First-principles data

When monoclinic Mg3Pd(OH)6Cl2 (C2/m, #12) is calculated with r2SCAN+rVV10, the D_calc is 2.92 g/cm3, the energy relative to competing phases is 33 meV per atom and the atomisation energy per atom is 4.11 eV per atom.

We ran r2SCAN+rVV10 on monoclinic Al4As2S3 (Cc, #9) and found that its B_0 is 49 GPa.

When Na2MgSn (P63/mmc) is calculated with HSE06+D3, the calculated E_g is 0.2 eV.

When cubic Ba2BiGeO6 (Fm-3m, #225) is calculated with r2SCAN+rVV10, the net spin moment is 0.0 μ_B/atom.

We ran the Boltzmann equation for a metal (on r2SCAN's electron-phonon coupling, with PBEsol's spin-orbit correction) on cubic Sc4Rh3Ir (Im-3m, #229) (spin-orbit: if heavy) and found that its intrinsic (phonon-limited) resistivity ρ at room temperature is 4.87 μΩ·cm, its lowest principal value of ρ_e-ph at room temperature from r2SCAN with any correction for spin-orbit interaction is 4.87 μΩ·cm, its ratio of worst-direction to best-direction resistivity in r2SCAN, after any SOC correction is 1.00, its conduction-electron mean free path at room temperature calculated with r2SCAN plus any correction for spin-orbit interaction is 48.2 nm, its electron Drude lifetime τ_D at room temperature from r2SCAN, with spin–orbit correction if any is 71.3 fs and its r2SCAN square-wire resistivity ρ (w = 8 nm, T = 300 K, any SOC correction included) is 33.6 μΩ·cm.

When tetragonal Ni3CdZn2Al12 (P4/mmm, #123) is calculated with PBEsol, the D_calc is 4.16 g/cm3, the energy relative to competing phases is 64 meV per atom and the density of states at the Fermi level is 0.29 per eV per atom.

We ran r2SCAN+U on tetragonal ZnNi2O4 (I41/amd, #141) (remark: the magnetic order is undecided) and found that its net spin moment is 0.3 μ_B/atom.

We ran HSE06 on Si3F10 (P21) and found that its calculated minimum direct energy gap is 4.03 eV, its D_calc is 1.73 g/cm3 and its energy relative to competing phases is 52 meV per atom.

We ran HSE06 on tetragonal KBa2SiO4F (I4/mcm, #140) and found that its calculated E_g is 6.0 eV.

When Mn3ScO6 (P1) is calculated with r2SCAN, the formation enthalpy is -2.5 eV per atom.

We ran r2SCAN on rhombohedral SrTi(BO3)2 (R-3, #148) and found that its shear modulus μ is 54 GPa and its Young's modulus is 141 GPa.

When hexagonal Ca2BeSi3 (P6/mmm, #191) is calculated with r2SCAN, the B_0 is 70 GPa.

When Sr2CaOs9Pt3Sb36 (P-3) is calculated with r2SCAN, the formation enthalpy is -0.3 eV per atom.

We ran r2SCAN on orthorhombic Ta3WNi4B4 (Pmn21, #31) and found that its D_calc is 13.03 g/cm3, its energy relative to competing phases is 6 meV per atom, its atomisation energy per atom is 6.86 eV per atom and its density of states at the Fermi level is 0.45 per eV per atom.

When hexagonal Tl3TaS2(0001) surface (P-6m2, #187) is calculated with r2SCAN+rVV10, the surface formation energy is 0.4 J/m^2.

We ran r2SCAN on monoclinic LiGaTi2O6 (C2/m, #12) and found that its formation enthalpy is -2.7 eV per atom.

We ran vdW-DF3-opt2 on orthorhombic Ag4Bi3 (Immm, #71) and found that its formation enthalpy is 0.1 eV per atom.

We ran full matrix elements in PBEsol, on HSE06's bands on orthorhombic SiSeS (Pmmn, #59) (carriers: electrons) and found that its mobility of electrons from a full-matrix-element calculation is 210 cm²/Vs.

When CdAs2 (Pna21) (carriers: holes) is calculated with a model fitted to full electron-phonon transport (PBEsol, on bands fitted to HSE06's, with spin-orbit coupling), the optimised power factor S²σ for hole doping (directional mean, model calibrated on full matrix elements) is 16 μW/(cm K²).

We ran r2SCAN, harmonic on orthorhombic TiNi8Ga3 (Pmma, #51) and found that its highest r2SCAN phonon frequency is 295 cm⁻¹, its softest cell-doubling zone-boundary phonon in r2SCAN (imaginary frequencies given as negative) is 57 cm⁻¹, its ratio of the frequencies just above and just below the lowest phonon gap in r2SCAN (1 for a gapless spectrum) is 1 and its harmonic vibrational heat capacity per unit volume at 298 K calculated with r2SCAN is 3.34 MJ/(m³·K).

We ran r2SCAN+rVV10 on Nb3Te4 (P63/m) and found that its spin polarization of the current (negative for minority spin) is 0.00 %, its rms Fermi velocity is 2.20 10⁵ m/s, its minimum plasma frequency over all directions is 0.50 eV, its resistivity–MFP product is 48.6 10⁻¹⁶ Ω m², its ρλ along the best axis is 17.9 10⁻¹⁶ Ω m² and its resistivity times electron mean free path along the axis where the product is largest is 349.7 10⁻¹⁶ Ω m².

We ran r2SCAN on MnFeSi4 (Cmce) and found that its formation enthalpy is -0.3 eV per atom.

We ran the Boltzmann equation for a metal (r2SCAN, scaled by Ziman's formula, with PBEsol's spin-orbit correction) on tetragonal Pd2CuSn (P4/mmm, #123) (spin-orbit: if heavy) and found that its phonon-limited resistivity at 77 K from the Ziman formula (r2SCAN, including any spin-orbit correction) is 2.30 μΩ·cm.

In experiments on ThNi2Si2 (I4/mmm), the volume is 15.87 Å³/atom (diffraction). When tetragonal ThNi2Si2 (I4/mmm, #139) is calculated with PBEsol, the average volume per atom is 15 Å^3/atom.